crystal, symmetry, system, observed, method, remark, result
C49 HfSi2, "Cmcm, No. 63", "+1.5% biaxial strain in (010), no Poisson relaxation", "unstrained HfSi2 (Cmcm): band gap = 0 eV (metallic, no gap)", DFT-HSE06, -, calculated electronic band gap 0.00 eV
delta′-NTi2, -, -1% isotropic strain within the (001) plane, -, DFT-PBEsol, -, electronic density of states near the Fermi level (within about 0.2 eV) 0.395 states/eV per atom; strain energy 3.839 meV per atom; mean in-plane stress σ∥ (positive = tensile) -5.168 GPa
Hf2N6Ti3Zr, "C2/m, No. 12", -, -, DFT-r2SCAN, -, electronic density of states near the Fermi level (within about 0.4 eV) 0.386 states/eV per atom
ZrAgIn2, P4/mmm, -, -, MACE-MPA-0 (machine-learned potential), without LO-TO splitting, maximum zone-center phonon frequency (no LO-TO splitting) 169 1/cm
D022 Al3V, "I4/mmm, No. 139", uniaxial strain ∥ [100]: +1.6%, -, DFT (LDA), -, calculated electronic band gap 0.00 eV
Mg3ZnO4, R-3m, -, -, DFT-HSE06, -, calculated electronic band gap 5.19 eV
ordered Mg0.75Hg0.25O, "P-6m2, No. 187", -, -, DFT-HSE06, -, volume per atom 13.0 Å³/atom
alpha-quartz SiO2, P3221, -, volume = 12.55 Å³/atom (diffraction), mBEEF, -, volume per atom 13.0 Å³/atom
LaTi2Ga2, I4/mmm, -, -, HSEsol, -, calculated electronic band gap 0.00 eV
GaPt2Ti, "P6_3/mmc, No. 194", -, -, optB88-vdW, -, heat of formation -0.80 eV/atom
Cl4Rb3Tl, "I4/mmm, No. 139", +1.5% isotropic strain within the (100) plane, -, DFT-PBEsol, -, lowest q = 0 optical phonon frequency ν_opt (minus sign if imaginary) -26.75 1/cm; mean electronic dielectric constant ε∞ 2.835; mean long-wavelength refractive index 1.684
Ag2Pt5, "I4/mmm, No. 139", -, -, DFT-PBEsol, -, lowest q = 0 optical phonon frequency ν_opt (minus sign if imaginary) 43.34 1/cm
AlGaO2S2Zn, "C2, No. 5", +1% isotropic strain within the (001) plane, -, B1WC, -, calculated electronic band gap 2.58 eV
ordered Ge0.125Si0.875, "Pm, No. 6", -, -, DFT-PBEsol, -, volume per atom 20.3 Å³/atom
Al2Fe2GaZn, "Amm2, No. 38", -, -, DFT-PBEsol, -, density 6.680 g cm⁻³; mean NN distance 2.440 Å; avg. distance from Ga to its 14 NNs 2.722 Å; avg. distance from Zn to its 14 NNs 2.712 Å
F2H4K2MgZn, "I4/mmm, No. 139", -, -, MS-PBEl, -, heat of formation -1.04 eV/atom
GaHfNiPd, "F-43m, No. 216", -, -, SCAN, -, volume per atom 14.7 Å³/atom
Ni3Si2Zn, "P6/mmm, No. 191", -, -, MACE-MPA-0 (machine-learned potential), -, bulk modulus B0 153 GPa
ordered Mg0.8Zn0.2O, "I4/m, No. 87", +0.5% isotropic strain within the (100) plane, -, DFT-r2SCAN, -, calculated minimum vertical band gap 4.710 eV
AsBGaN, "P-6m2, No. 187", external pressure of 1 GPa, -, r2SCAN+D3(BJ), -, lattice parameter a 3.270 Å; density 4.526 g cm⁻³; mean NN distance 1.888 Å; smallest first-neighbour distance of boron 1.888 Å; distance from boron to the furthest atom in its first coordination sphere 1.888 Å; relative volume change -3.159 %
BiNb6Sb, "Pm-3, No. 200", -, -, MS1, -, calculated electronic band gap 0.00 eV
SnPbAuCl7, P1, -, -, DFT-r2SCAN, -, lowest q = 0 optical phonon frequency ν_opt (minus sign if imaginary) 31.10 1/cm; mean electronic dielectric constant ε∞ 4.201; mean long-wavelength refractive index 2.050
CuNi7, "Fm-3m, No. 225", fixed Pd7Cu cell, -, DFT-HSE06, -, calculated electronic band gap 0.00 eV
Al4Ga2P3Sb3, "P-4m2, No. 115", -, -, AM05, -, mh* (harmonic average over directions) 0.189 m₀
Pd3Si2, R-3m, -, -, DFT-r2SCAN, -, volume per atom 14.3 Å³/atom
Mg2Y3Sc, P4/mmm, -, -, DFT-r2SCAN, without LO-TO splitting, maximum zone-center phonon frequency (no LO-TO splitting) 225 1/cm
AgInPtSc, "F-43m, No. 216", -, -, DFT-r2SCAN, -, volume per atom 18.2 Å³/atom
ordered Cd0.2Hg0.8S, "I-4, No. 82", -, -, DFT-r2SCAN, without LO-TO splitting, maximum zone-center phonon frequency (no LO-TO splitting) 280 1/cm
AcCs2LaS2Se2, "P2/m, No. 10", -, -, TM, -, volume per atom 35.1 Å³/atom
MoP, "Cmcm, No. 63", -, "MoP (P-6m2): band gap = 0 eV (a metal, no gap)", DFT-HSE06, -, calculated electronic band gap 0.00 eV
ordered Si0.25Ge0.75C, "P-43m, No. 215", -, -, TASK, -, calculated electronic band gap 2.37 eV
CCuN, "R3m, No. 160", fixed AgCN cell, -, r2SCAN+D3(BJ), doubtful: it relaxed to a cell whose proportions differ from the given one's by over 8%, calculated electronic band gap 2.74 eV